Simulation summary

compound & symmetry & functional & bulk modulus B$_0$ [GPa] & expt. \\
\hline
trigonal YAlN$_2$ & P3m1 & MACE-MPA-0 (machine-learned potential) & 129 & - \\
trigonal GaAlInP$_3$ & P3m1 & PET-MAD-S 1.6 (machine-learned potential) & 73 & - \\
Ti3MoSi4 & Pmmm & PET-OMat-S (machine-learned potential) & 143 & - \\
LuCo4P2 & P42/mnm & PBEsol & 224 & - \\
ScGaAl2Sb4 & P4/mmm & r2SCAN & 62 & - \\
rhombohedral CsCrS$_2$ & R-3m & MACE-MPA-0 (machine-learned potential) & 50 & - \\
trigonal GaAlPSb & P3m1 & SevenNet-0 (machine-learned potential) & 61 & - \\
orthorhombic Nb$_2$MoSi$_6$ & Immm & PET-OMat-S (machine-learned potential) & 175 & - \\
rhombohedral HfSi$_5$N$_8$ & R-3m & PET-OMat-S (machine-learned potential) & 248 & - \\
cubic In$_4$PN$_3$ & P-43m & LDA & 112 & - \\
monoclinic TiWO$_5$ & Cc & PET-MAD-S 1.6 (machine-learned potential) & 110 & - \\
open-framework Si (Si24) & Cmcm & PBEsol & 82 & bulk modulus = 91 GPa (powder, synchrotron X-ray diffraction in a diamond anvil cell) \\
tetragonal ordered Ga$_{0.5}$Al$_{0.5}$Sb & P-4m2 & optB88-vdW & 46 & - \\
MgCdAl4O8 & F-43m & MACE-MPA-0 (machine-learned potential) & 175 & - \\
tetragonal K$_3$Cl$_2$Br & I4/mmm & PBE & 16 & - \\
rock-salt tin antimonide & Fm-3m & LDA & 61 & - \\